## LaAuO2 in P63/mmc
DFT-HSE06 results
net magnetic moment μ: 0.00 μB per atom

## NdPd2Ge in Pnma, (101) surface
DFT-r2SCAN results
non-dissociative H2S adsorption energy with the r2SCAN functional: -0.75 eV

## orthorhombic Al2MgGeN4 in Pmn2_1, orthorhombic
r²SCAN+rVV10 results
bulk modulus B_0: 189 GPa

## monoclinic NbInO4 (010)
the study of adsorption in HSE06 (starting from r²SCAN's structures) results
adsorption energy E_ads of OH calculated with the HSE06 hybrid functional: 2.22 eV

## tetragonal Ga2Zr2Mg in P4/mbm, tetragonal
DFT-r2SCAN results
modulus of elasticity in shear: 69 GPa
E-modulus: 171 GPa

## monoclinic Cd5Co2Hf4 in P2/m, monoclinic, phosphorus interstitial
DFT-r2SCAN results
remark: with one Cd atom pushed out of its site
relaxation volume of one P interstitial: 11.4 Å³

## monoclinic FePS in P2_1/c, monoclinic, cobalt on the iron site
derived from HSE06, and from the study of a defect (r²SCAN, against HSE06's band edges) results
formation energy of the ionized donor at the CBM: 0.65 eV

## polar orthorhombic ZrO2, phosphorus on the zirconium site
the study of a defect in HSE06 (with r²SCAN's lattice and size correction) results
defect acceptor charge transition level (CTL) relative to E_V from the HSE06 hybrid functional: 3.10 eV
ionisation energy of the defect's deepest level with respect to the nearer band edge (HSE06): 2.41 eV
P donor level below the conduction band minimum (HSE06): 2.41 eV

## orthorhombic Co3La4O9 in Pnma, orthorhombic
DFT-r2SCAN results
modulus of elasticity in shear: 49 GPa
E-modulus: 132 GPa

## tetragonal NiMgO2 (110) in P4/mmm, tetragonal
r²SCAN+U results
E_vac − E_VBM: 5.09 eV

## tetragonal PbSr3F8 in I4/mmm, tetragonal
r²SCAN+rVV10 results
equilibrium crystal shape (ECS) elongation: 1
flatness of the equilibrium crystal habit: 1
dominant facet family's share of the equilibrium crystal shape (ECS) area: 100 %
weighted surface energy of the Wulff shape: 0.49 J/m2
formation energy of a 5-nanometer particle: -3.788 eV/atom
degree of sphericity of the equilibrium crystal habit: 0.85

## Chevrel-phase Mo3Te4
r²SCAN+rVV10 results
mean atomic volume: 25.6 Å3/atom
observed: volume 24.94 Å³/atom (293 K, diffraction)

## LiNbO3-type ZnGeO3 in R3c
DFT-r2SCAN results
bulk modulus B_0: 226 GPa

## orthorhombic Hf4LaN6 in Cmcm, orthorhombic
DFT-r2SCAN results
density: 10.96 g cm⁻³
E_hull (compound itself excluded from the hull): -22 meV atom⁻¹
cohesive energy per atom: 7.20 eV/atom
total density of states (TDOS) at E_F: 0.10 per eV per atom

## hexagonal Th5Ge3 in P6_3/mcm, hexagonal
r²SCAN+rVV10 results
modulus of elasticity in shear: 43 GPa
E-modulus: 111 GPa

## BaRu2O8 in C2/m
DFT-r2SCAN results
modulus of elasticity in shear: 11 GPa
E-modulus: 31 GPa

## cubic RuSe2
r²SCAN+rVV10 results
mean atomic volume: 17.6 Å3/atom
observed: volume 17.42 Å³/atom (diffraction)

## NbSeS in P-3m1
r²SCAN+rVV10 results
exfoliation energy: 23.34 meV/Å²

## tetragonal SnMnZnO4 in P4_122, tetragonal
r²SCAN+U results
density: 5.97 g cm⁻³
E_hull (compound itself excluded from the hull): 11 meV atom⁻¹

## orthorhombic BaRbP in Pnma, orthorhombic
DFT-HSE06 results
calculated direct gap E_g^dir: 1.74 eV
density: 3.79 g cm⁻³
E_hull (compound itself excluded from the hull): 1 meV atom⁻¹

## tetragonal ZnHgMg2S4 (103) in I-42m, tetragonal
r²SCAN+rVV10 results
specific surface energy: 0.80 J/m2

## orthorhombic Hg2MgSe3 in Imm2, orthorhombic
HSE06 with spin-orbit coupling results
E_g (HSE06+SOC): 0.87 eV
Δ_SO (HSE06+SOC): 0.356 eV
VBM spin splitting (HSE06): 0.000 meV
linear spin-splitting coefficient at the valence band maximum (HSE06): 0.09 eV Å
Rashba contribution to the spin texture at the valence band edge (HSE06): 99 %
single-axis spin fraction at the valence band edge in HSE06: 60 %

## trigonal Ga2ZnSc3 (10-18) in P-3m1, trigonal
DFT-r2SCAN results
E_vac − E_F: 3.60 eV

## monoclinic BaSiSe3 in C2/m, monoclinic
r²SCAN+rVV10 results
modulus of elasticity in shear: 14 GPa
E-modulus: 37 GPa

## triclinic Sr3MgGa8Se16O48 in P1, triclinic
DFT-HSE06 results
E_form: -1.34 eV/atom

## C14 SrMg2 in P63/mmc
DFT-r2SCAN results
mean atomic volume: 31.3 Å3/atom
observed: volume 31.40 Å³/atom (diffraction)

## rhombohedral Sr6CaZrB6O18 in R-3, rhombohedral
DFT-HSE06 results
calculated direct gap E_g^dir: 6.11 eV
calculated band gap with SOC: 6.07 eV

## Sr3Ga2O6 in I4/mmm
DFT-HSE06 results
calculated direct gap E_g^dir: 3.62 eV

## triclinic MoMn16Si15O48 in P1, triclinic
r²SCAN+U results
calculated band-gap energy: 2.76 eV

## CdZnTe2 in P-4m2, interstitial F
r²SCAN+rVV10 results
E_bind (single F interstitial): 2.03 eV
relaxation volume of one F interstitial: 1.6 Å³
net cell magnetic moment change ΔM for one added F atom: 0.00 μB

## orthorhombic BePrN in Cmcm, orthorhombic
DFT-r2SCAN results
E_form: -1.06 eV/atom

## tetragonal MnLa2Sb4 in P-4m2, tetragonal
DFT-r2SCAN results
density: 6.57 g cm⁻³
E_hull (compound itself excluded from the hull): 35 meV atom⁻¹
cohesive energy per atom: 3.96 eV/atom
total density of states (TDOS) at E_F: 0.34 per eV per atom